Calculated properties

At the r²SCANh level, chromium tetraphosphide in C2/c shows a theoretical band gap of 0.0 eV. At the PBE level, pentatitanium trisilicide in P6_3/mcm shows an isotropic shear modulus of 94.0 GPa, an isotropic Young's modulus of 230 GPa, an isotropic Poisson's ratio of 0.225, an elastic constant C11 of 280 GPa, an elastic constant C12 of 111 GPa and an elastic constant C13 of 53.7 GPa. In the lab, it shows a shear modulus of 96 GPa (single crystal, Hill average of elastic constants measured by resonance), a Young's modulus of 234 GPa (single crystal, Hill average of elastic constants measured by resonance), a Poisson's ratio of 0.22 (hexagonal D88 (Mn5Si3 type), single crystal, derived from measured single-crystal elastic constants), a C11 of 285 GPa (hexagonal Ti5Si3, 298 K), a C12 of 106 GPa (single crystal, rectangular parallelepiped resonance) and a C13 of 53 GPa. At the B3LYP level, PbCrO4 in P21/c (on the r2SCAN structure) shows a theoretical band gap of 3.2 eV. In the lab, PbCrO4 (P21/c) shows a band gap of 2.3 eV. At the B3LYP level, Rh2Si in Pnma shows a net magnetic moment of 0.1 μB per atom. At the LAK level, Al1 N1 Ti2 in P6_3/mmc shows a formation energy of -1.2 eV per atom. At the PBE level, Cs2 Hg6 S7 in P4_2nm shows a volume of 29 Å³ per atom. Experiment gives it a volume of 27.62 Å³/atom (215 K, diffraction). At the r2SCAN level, rock-salt MnO in Fm-3m (remark: in its own antiferromagnetic order) shows a net magnetic moment of 0.0 μB per atom. At the PBE0 level, NaCaB5O6(OH)6·5H2O in P-1 shows a bulk modulus of 33 GPa. At the HSE06 level, Na3VB6O13 in P212121 (on the r2SCAN structure) shows a theoretical band gap of 5.2 eV. At the LDA level, wurtzite BeO in P63mc (remark: the highest of several in any direction) shows a LO phonon at Γ of 1108 cm⁻¹. Experimentally, it has a zone-centre LO phonon of 1085 cm⁻¹ (wurtzite, single crystal, A1). According to PBE, Ba2 O8 V2 Zn1 in P2_1/c has a lattice constant a of 8.068 Å, a lattice constant b of 16.347 Å, a lattice constant c of 6.207 Å and a cell angle β of 90.33 degrees. At the r²SCANh level, neodymium ferrite in Pnma (on the r2SCAN+U structure) (remark: 4f levels left out) shows a theoretical least direct gap of 3.10 eV. Experimentally, NdFeO3 (Pnma) has an optical gap of 2.06 eV (orthorhombic). At the r²SCAN0 level, Ba2YGaTe5 in Cmc21 shows a formation energy of -1.7 eV per atom. According to PBEsol, α-sodium vanadium trioxide has a formation energy of -2.3 eV per atom. Measurements on it find a formation enthalpy of -1147 kJ/mol (monoclinic, 298 K). At the revPBE level, erbium vanadate in I4_1/amd shows an elastic constant C33 of 286 GPa, an elastic constant C44 of 43.9 GPa and an elastic constant C66 of 21.2 GPa. In the lab, it shows a C33 of 313 GPa (Brillouin scattering), a C44 of 50.1 GPa (Brillouin scattering) and a C66 of 17.7 GPa (Brillouin scattering). At the SCAN level, AuCu3-type TmIn3 shows a volume of 24 Å³ per atom. Experimentally, it has a volume of 23.53 Å³/atom (diffraction). According to revPBE, Ba6SbB3S12 in P21/c (remark: it relaxed far from the starting structure) has a volume of 28 Å³ per atom. When it is measured, the volume is 25.59 Å³/atom (293 K, diffraction). According to RPA, tantalum(III) chloride in C2/m (on the r2SCAN+rVV10 structure) has a cohesive energy of 4.24 eV per atom. According to rev-vdW-DF2, gamma-trisilicon tetranitride in Fd-3m has a volume of 8 Å³ per atom. Experimentally, Si3N4 (P63/m) has a volume of 10.40 Å³/atom (295 K, diffraction). At the PBEsol level, NaAl11O17 in P63/mmc shows a volume of 11 Å³ per atom. As measured, it has a volume of 10.53 Å³/atom (diffraction). At the BEEF-vdW level, Fe2 Ge3 in P-4c2 shows a formation energy of 0.0 eV per atom. According to BEEF-vdW, blue bronze K3Mo10O30 has a volume of 15 Å³ per atom. Measurements on it find a volume of 14.08 Å³/atom (diffraction). At the RPBE level, spinel LiTi2O4 in Fd-3m (remark: without LO-TO splitting) shows a highest zone-center phonon frequency of 606 cm⁻¹. As measured, LiTi2O4 (Fd-3m) has a highest zone-centre phonon of 625.4 cm⁻¹ (film, 294 K, polarised Raman scattering). At the revPBE level, nickelous carbonate in R-3c shows a lattice constant a of 4.673 Å and a lattice constant c of 15.151 Å. In experiments on it, a = 4.598, c = 14.723 Å (calcite type, 299 K, X-ray diffraction).